Simulation summary

Crystal & Symmetry & System & measured & Method & Remark & Result \\
\hline
cadmium beryllium selenide (Cd$_{3}$Be$_{2}$Se$_{5}$) & Imm2, orthorhombic & - & - & DFT (LDA) & - & electron effective mass m* 0.12 mₑ \\
C$_{16}$H$_{4}$Cl$_{4}$N$_{4}$ & P$\bar{1}$, triclinic & +0.5% (001) biaxial strain & - & HSE06+D3(BJ) & - & electron effective mass m* 4.14 mₑ \\
intermetallic AgPtCuAl$_{5}$ & P4mm, tetragonal & +1.5% uniaxial deformation along [001] & - & DFT-HSE06 & - & N(E) within ~0.2 eV of E$_{F}$ 0.256 states/eV per atom \\
C2As2F12N2Te4 & P21/c & at 2 GPa & - & r²SCAN+D3(BJ) & - & electron effective mass m* 1.53 mₑ \\
MgZrNi & P-62m & - & - & SevenNet-l3i5 (machine-learned potential) & doubtful: it relaxed to a cell whose proportions differ from the given one's by over 8% & bulk modulus 110 GPa \\
CCl4 & Fdd2 & - & - & HSE06+D3 & - & calculated VBM–CBM gap 6.18 eV \\
ZrGeO$_{4}$ & I$\bar{4}$m2, tetragonal & - & - & OFR2 & doubtful & harmonic mean of the directional hole effective masses 5.099 mₑ \\
Ta$_{2}$SnS$_{4}$Se$_{2}$ & P3m1, trigonal & - & - & HSE06+D3(BJ) & - & N(E) within ~0.2 eV of E$_{F}$ 0.397 states/eV per atom \\
In$_{4}$Al$_{2}$Sb$_{3}$As$_{3}$ & P$\bar{4}$m2, tetragonal & -1.2% (001) biaxial strain & - & DFT-HSE06 & - & calculated VBM–CBM gap 0.40 eV \\
cesium manganese antimonide (CsMnSb) & P4/nmm, tetragonal & - & ordered moment = 4.31 μB (for Mn, at 10 K, by neutron diffraction) & SCAN & - & harmonic mean of the directional hole effective masses 0.627 mₑ; largest on-site spin moment 4.227 μ_B \\
rock salt LaS & - & in the unit cell of ThS & - & MACE-MPA-0 (machine-learned potential) & - & G$_{VRH}$ 47.25 GPa; Hill-averaged Young's modulus 124.6 GPa; elastic constant C$_{11}$ 265.4 GPa; elastic constant C$_{12}$ 38.46 GPa; elastic constant C$_{44}$ 23.81 GPa; Voigt-Reuss-Hill Poisson ratio ν$_{VRH}$ 0.318 \\
Ge$_{5}$S$_{2}$SeTe$_{2}$ & I4mm, tetragonal & - & - & DFT (LDA) & doubtful: the gap is so narrow that the bands may be inverted & electron effective mass m* 0.13 mₑ \\
Sr$_{5}$N$_{2}$Se$_{2}$ & C2/m, monoclinic & at a pressure of 6 GPa & - & N12-SX & - & calculated direct band gap 2.014 eV \\
BeMg$_{2}$SeTe$_{2}$ & Imm2, orthorhombic & +1.2% (010) biaxial strain & - & PET-OMat-S (machine-learned potential) & - & average volume per atom 28.2 Å³ per atom \\
Cd$_{2}$Sn$_{4}$Se$_{5}$Te & P3m1, trigonal & - & - & DFT-PBEsol & - & ΔH$_{f}$ -0.41 eV per atom \\
scandium zirconium nitride (Sc$_{4}$ZrN$_{5}$) & I4/m, tetragonal & - & - & r²SCAN+SOC & - & N(E) within ~0.2 eV of E$_{F}$ 0.142 states/eV per atom \\
Hf2SnS4Se2 & P3m1 & at 1 GPa & - & HSE06+D3 & - & change in cell volume -4.083 % \\
C6H6I2N2O & P-1 & - & - & DFT (LDA) & - & calculated direct band gap 2.065 eV \\
YGaBr6 & Fm-3m & - & - & DFT (LDA) & - & bulk modulus 38 GPa \\
intermetallic KSrBi & P4/nmm, tetragonal & - & - & DFT (LDA) & - & imaginary refractive index (193 nm) 0.964 \\
Be$_{2}$Zn$_{2}$STe$_{3}$ & Pmm2, orthorhombic & at a pressure of 0.5 GPa & - & TASK & - & median photon energy of the optical transitions 6.486 eV \\
technetium fluoride (TcF$_{6}$) & R$\bar{3}$, rhombohedral & - & - & r²SCAN+D3(BJ) & doubtful & average volume per atom 13.4 Å³ per atom \\
ZnFe2Se4 & C2/m & - & - & DFT-HSE06 & doubtful & average volume per atom 20.2 Å³ per atom \\
intermetallic Co$_{2}$AuCuSn$_{4}$ & P$\bar{3}$m1, trigonal & - & - & r²SCAN+rVV10 & - & N(E) within ~0.2 eV of E$_{F}$ 0.554 states/eV per atom \\